First-principles data

When As-site Si (SiAs) in proustite (Ag3AsS3) (doped with 25% silicon) is calculated with PBE, the total magnetization of the cell is 0.999 μB and the largest single-site spin moment (m_max) is 0.215 μB.
When MoN (P63/mmc) is calculated with WC, the density of states within about 0.4 eV of the Fermi energy is 0.424 states/eV per atom.
We ran PW91 on a (1 1 0)-oriented Si4TiW surface (F222, orthorhombic) (8.2 Å thin film) (remark: doubtful: it includes the strain energy of another functional's geometry) and found that its surface formation energy is 2.24 J/m².
When the (100) surface of epsilon-Ag3Sn (Pmmn) (9.8 Å film) is calculated with PBE, the density of states within about 0.2 eV of the Fermi energy is 0.279 states/eV per atom.
When a (0 1 0)-oriented O4RuTi surface (Cmmm, orthorhombic) (13.2 Å thin film) is calculated with PBEsol, the calculated electronic band gap is 0.00 eV.
We ran PET-OMat-S (machine-learned potential) on a (0 1 0)-oriented Ge2NiPd surface (P2_1/m, monoclinic) (3.5 Å thin film) and found that its surface formation energy is 0.91 J/m².
We ran BLYP on a neutral Mg vacancy in MgCdTe2 (P3m1) (36-atom cell) and found that its calculated largest energy gap near the Fermi level is 1.530 eV and its calculated highest occupied to lowest unoccupied eigenvalue gap is 0.000 eV.
We ran PBEsol on the (010) surface of SnGeSeTe (R3m) (6.3 Å film) and found that its valence band maximum below the vacuum level is 4.54 eV.
When a (0 1 0)-oriented marcasite-type OsP2 surface (Pnnm, orthorhombic) (14.7 Å thin film) is calculated with AM05, the calculated Eg (direct) is 0.603 eV.
We ran LAK on Mg3Sn (Pm-3m) (remark: doubtful) and found that its density of states within about 0.4 eV of the Fermi energy is 0.408 states/eV per atom.
We ran HSE06@PBE on a (11-20)-oriented AgAlO2 surface (P6_3/mmc, hexagonal) (4.3 Å thin film) and found that its calculated electronic band gap is 2.86 eV. Experiment gives bulk AgAlO2 (Pna21) a band gap of 2.95 eV (powder).
When the (110) surface of LaIrP (I41md) (8.7 Å film) is calculated with r2SCAN, the density of states within about 0.2 eV of the Fermi energy is 0.501 states/eV per atom.
We ran PBE on a neutral Si vacancy defect (VSi) (next to 9 Si, 2 Ti and 3 Zr) in ordered Zr0.5Ti0.5Si2 (F222, orthorhombic) (supercell size: 36 atoms) and found that its mean outward relaxation of the nearest neighbours around the defect is -0.012 angstrom and its largest displacement magnitude among host-lattice atoms is 0.093 angstrom.
When a sheet of TaMoTeSe3 is calculated with WC (remark: doubtful), the density of states within about 0.4 eV of the Fermi energy is 0.538 states/eV per atom.
When CO3Rb2 (P6_3/mcm, hexagonal) is calculated with PBEsol, the heat of formation is -1.75 eV/atom. As measured, CO3Rb2 (P21/c) has a formation enthalpy of -1.9623 eV/atom (298 K).
When a (11-20)-oriented CuRh surface (P-6m2, hexagonal) (8.0 Å thin film) is calculated with LDA, the density of states within about 0.2 eV of the Fermi energy is 1.362 states/eV per atom and the largest single-site spin moment (m_max) is 0.000 μB.